MACE-MPA-0 (machine-learned potential) run on Sc2YAlN4 [P4mm], on the lattice of Sc2InAlN4 (remark: without LO-TO splitting) finished: top zone-centre optical mode = 756 cm^-1
vdW-DF3-opt1 run on WTaZr8 [P-1] finished: heat of formation = 0.06 eV atom⁻¹
r²SCAN run on AgZr [P-3m1] (remark: doubtful) finished: mean carrier speed at the Fermi energy = 3.109 10⁵ m/s
optB88-vdW run on GeSi3 [P2/m], -0.5% biaxial strain in the (010) plane finished: lowest zone-center optical phonon frequency (negative if imaginary) = 78.42 cm^-1
HSE06 run on Ca2Sr2BaO5 [C2/m] finished: average volume per atom = 16.6 Å^3/atom
vdW-DF-cx run on Ti2Mo2C3 [I4/mmm] finished: average DOS within approximately ±0.2 eV of the Fermi level = 0.541 states/eV per atom
HSE06 run on CdZnO2 [P-4m2], on the lattice of MgZnO2 finished: theoretical min. direct gap = 1.589 eV
MS-B86bl run on Ti2As [I4/mmm] finished: average DOS within approximately ±0.2 eV of the Fermi level = 0.649 states/eV per atom
PBEsol run on ZnCdTe2 [Pmn21] (remark: without LO-TO splitting) finished: top zone-centre optical mode = 178 cm^-1
r²SCAN run on VAu2 [Cmcm] finished: average volume per atom = 16.7 Å^3/atom [measured: volume 15.93 Å³/atom (diffraction)]
PET-OMat-S (machine-learned potential) run on InYN2 [P3m1] finished: lowest zone-center optical phonon frequency (negative if imaginary) = 101.0 cm^-1
MN15-L run on Ga4NPSbAs [I-4] finished: theoretical min. direct gap = 1.251 eV
optB88-vdW run on SnCN2 [P63/mmc] finished: average volume per atom = 17.1 Å^3/atom
r²SCAN+D3(BJ)+SOC run on Ru3Sb [P63/mmc] finished: heat of formation = 0.22 eV atom⁻¹
HSE06 run on CaZnHgF6 [Imm2] (remark: doubtful) finished: direction-averaged hole mass m_h (harmonic mean) = 4.379 m_0
r²SCAN run on Sc2CuO [R3m], biaxial ε_∥ = -1.5%, (0001) plane finished: average DOS within approximately ±0.2 eV of the Fermi level = 0.684 states/eV per atom, mean carrier speed at the Fermi energy = 2.329 10⁵ m/s, E(ε) − E(0) = 4.431 meV atom⁻¹, average in-plane stress (σ_xx + σ_yy)/2 (tensile > 0) = -3.362 GPa